Calculated properties

* Al2TaNbO8 (Cm), -3% biaxial strain parallel to (001): DFT-PBE a 15.69 angstrom, b-axis length 3.505 angstrom, unit-cell edge length c 5.251 angstrom, ρ 5.241 g/cc, mean NN distance 1.832 angstrom, shortest center-to-vertex distance in the Al coordination polyhedron 1.780 angstrom
* GaB3N2P2 (Amm2): PET-MAD-S 1.6 (machine-learned potential) shear modulus (VRH average) 72.78 GPa, E_VRH 191.1 GPa
* Heusler MnRh2Ge (Fm-3m): SevenNet-0 (machine-learned potential) volume 14 A^3/atom
* Hg2MoO4, sheet: HSE06@PBE ionisation energy 7.7 eV
* HgBa2Ca2Pd3O8 (P4/mmm): DFT-PBEsol a 3.963 angstrom, unit-cell edge length c 16.02 angstrom, ρ 6.617 g/cc, mean NN distance 2.158 angstrom
* Al6As2PSb3 (Cm): DFT-PBEsol a 7.205 angstrom, b-axis length 12.48 angstrom, unit-cell edge length c 7.230 angstrom, ρ 3.834 g/cc, mean NN distance 2.480 angstrom, interaxial angle β in the conventional cell 109.4 degrees
* BaSrZr2O6 (Amm2), +3% biaxial strain parallel to (100): HSE06@PBE computed band gap 5.2 eV
* MgGeO2 (Amm2), at a pressure of 5 GPa: DFT-PBEsol volume 11 A^3/atom
* AlB2-type ThAl2, uniaxial strain ε = +2.4% along [0001]: DFT-r2SCAN volume 24 A^3/atom; vs measured: unstrained ThAl2 (P6/mmm): volume 23.13 Å³/atom (diffraction)
* Ti3IrSi4 (Pm), -1.6% biaxial strain in the (001) plane: DFT-r2SCAN volume 14 A^3/atom
* RuFe (Cmmm), at a pressure of 4 GPa: PET-OMat-S (machine-learned potential) volume 13 A^3/atom
* ZrSnSe4 (Cmmm), at 3 GPa: DFT-r2SCAN volume 26 A^3/atom
* Sr3Sc3In2C2 (P-4m2): DFT-PBEsol density of electronic states g(E) within roughly 0.2 eV on either side of the Fermi level 0.964 states/eV per atom
* CdCl2 (cadmium(II) chloride), freestanding sheet, strained +1.6% along both in-plane axes: DFT-HSE06 computed direct band gap 5.213 eV
* Cd3PbTe4 (Amm2): DFT-HSE06 computed direct band gap 1.538 eV
* Lu2O3 (lutetia) (P6/mmm): DFT-PBEsol volume 17 A^3/atom; vs measured: Lu2O3 (I213): volume 13.94 Å³/atom (diffraction)
* rock-salt hafnium mononitride (Fm-3m), -3% strain along [001], no Poisson relaxation: RPBE lowest optical phonon frequency at Γ (imaginary shown as negative) 461.8 cm⁻¹
* LiScHf2O6 (Pmm2): DFT-PBEsol enthalpy of formation -3.2 eV/atom
* CaF2-type nickel disilicide: DFT-PBEsol volume 13 A^3/atom; vs measured: volume 13.17 Å³/atom (diffraction)
* Ni5CuAl6 (Cmmm): EAM (force field) bulk modulus B 79 GPa
* 3R-copper indium oxide, uniaxial strain ε = -2% along [0001]: DFT-PBE a 3.388 angstrom, unit-cell edge length c 17.17 angstrom, ρ 6.139 g/cc, mean NN distance 1.927 angstrom, shortest center-to-vertex distance in the Cu coordination polyhedron 1.832 angstrom, longest Cu–X distance (X = first-shell neighbor) 1.832 angstrom; vs measured: unstrained CuInO2 (delafossite, R-3m): a = 3.292, c = 17.388 Å
* WCoGe (P-62m): PET-OMat-S (machine-learned potential) bulk modulus B 227 GPa
* YBiTeSe (R3m): SevenNet-l3i5 (machine-learned potential) stiffness matrix element C11 25.41 GPa, stiffness matrix element C12 89.37 GPa, stiffness matrix element C13 31.62 GPa, stiffness matrix element C33 36.77 GPa, stiffness matrix element C44 -249.5 GPa
* Nb3Al5 (Pmmm): PET-OMAD-S (machine-learned potential) enthalpy of formation -0.3 eV/atom